DFT results

PBEsol+DMFT run on NiCo4 (Immm) finished: largest lasting magnetic moment of any d shell in the paramagnetic regime = 0.890 μB, maximum instantaneous local moment of a d shell = 1.647 μB, effective mass enhancement = 2.345
AM05 run on Mn2N (Pnnm), +2% (001) biaxial strain finished: theoretical bandgap = 0.00 eV
MACE-MPA-0 (machine-learned potential) run on NiMgC2O6 (R-3) finished: volume per atom = 9.4 Å^3/atom
optPBE-vdW run on CrCa2SbO6 (C2/m), up-up-down spin configuration finished: highest spin moment of any atom = 2.722 μB, relative energy (ferromagnetic start = 0) = 8.878 meV per Cr atom [measured: CrCa2SbO6 (P21/c): ordered moment 2.564 μB (for Cr, 2 K, neutron powder diffraction)]
AM05 run on Sc4PSe3 (I4/mmm) finished: volume per atom = 19.4 Å^3/atom
r2SCAN+rVV10 run on AuCl3 (P21/c), uniaxial strain ε = -1.5% along [100] finished: theoretical bandgap = 1.56 eV
HSE06 hybrid DFT run on Zn2Pb2SeTe3 (Pmm2) finished: theoretical bandgap = 0.00 eV
optPBE-vdW run on W8NbZr2 (C2/m), under an applied pressure of 6 GPa finished: theoretical bandgap = 0.00 eV
HSE12s run on Rh7Li (Fm-3m) (remark: without LO-TO splitting) finished: highest optical phonon frequency at Γ = 406 cm⁻¹
BLYP run on TaBaNO2 (Imma) (remark: doubtful: it includes the strain energy of another functional's geometry) finished: formation energy from the elements = -2.61 eV atom⁻¹
HSE06 hybrid DFT run on FeRuMg2O6 (R3), R3 ordering, 23% unlike pairs (remark: doubtful: the run may have ended in a false, metastable or unconverged electronic or spin state) finished: total magnetic moment per atom = 0.39 μB/atom
r2SCAN meta-GGA run on Mg2B3 (C2/m), same cell size and shape as Mg2C3 (remark: doubtful: a control may not isolate what it is meant to, or may not be quite as described) finished: near-Fermi-level density of states (DOS, window half-width ≈ 0.2 eV) = 0.204 states/eV per atom
r2SCAN meta-GGA run on SbSnPS6 (R3) finished: hole effective mass (harmonic mean over directions) = 0.566 m₀
B3PW91 run on tetragonal FeBiO3, uniaxial strain ε = +1.2% along [110] finished: highest spin moment of any atom = 4.028 μB [measured: unstrained FeBiO3 (R3c): ordered moment 3.8 μB (for Fe, approximate)]
r2SCAN meta-GGA run on V3Hf2N5 (P-6m2) finished: formation energy from the elements = -1.32 eV atom⁻¹
DFT-LDA run on Co4RuNi (P-6m2) finished: near-Fermi-level density of states (DOS, window half-width ≈ 0.2 eV) = 1.003 states/eV per atom, spin polarization near the Fermi level = -41.73 %, highest spin moment of any atom = 1.730 μB
BEEF-vdW run on Zn6AgHf (P4/mmm) finished: near-Fermi-level density of states (DOS, window half-width ≈ 0.2 eV) = 0.341 states/eV per atom
vdW-DF-C09 run on PtTi2Se6 (C2/m) finished: volume per atom = 22.0 Å^3/atom
MS-PBEl run on AlLaBaO4 (I4mm) finished: me* = 0.64 m₀
HSE06 hybrid DFT run on SnMoS4, sheet finished: theoretical lowest direct bandgap = 0.416 eV
LAK run on MnNiCa3O6 (R-3c), -1.2% (11-20) biaxial strain (remark: not the ground state) finished: total magnetic moment per atom = 0.45 μB/atom
SevenNet-l3i5 (machine-learned potential) run on MgZn4STe4 (I-4m2) finished: c44 = 27.75 GPa, Poisson's ratio νH in the Hill approximation = 0.315, polycrystalline P-wave velocity = 3.893 km s⁻¹, polycrystalline transverse sound velocity = 2.024 km s⁻¹, θD^el = 220.8 K
r2SCAN meta-GGA run on VNbO4 (P-421m) finished: total magnetic moment per atom = 0.33 μB/atom
mBEEF run on Ge2H4O2SSe (Pc) (remark: doubtful: it includes the strain energy of another functional's geometry) finished: formation energy from the elements = -0.32 eV atom⁻¹
HSE06+D3 run on SnF4 (C2/c), under an applied pressure of 4 GPa (remark: without LO-TO splitting) finished: highest optical phonon frequency at Γ = 569 cm⁻¹
HISS run on Co5Cu (P-6m2) finished: total magnetic moment per atom = 1.52 μB/atom
HSE06 hybrid DFT run on ReCs2Cl6 (Fm-3m) finished: highest spin moment of any atom = 2.613 μB
LAK run on Hg2Mg3S4Se (I-4m2) (remark: doubtful: it includes the strain energy of another functional's geometry) finished: formation energy from the elements = -0.98 eV atom⁻¹
DFT (PBEsol) run on AgRb2Br7 (I4/mmm) finished: me* = 0.13 m₀
HSE12s+SOC run on GaZnBa2 (Imm2) finished: theoretical bandgap = 0.00 eV
r2SCAN meta-GGA run on TiW4Nb2Ta (R-3m) finished: crystallographic density Dx = 14.39 g/cc, avg. NN distance rNN = 2.747 angstrom, cell parameter a = 4.528 angstrom, unit-cell edge length c = 22.42 angstrom, mean distance d_avg of the 8 nearest atoms from the Ti site = 2.783 angstrom
TASK run on Bi2Sr3S6 (R-3m) finished: me* = 0.52 m₀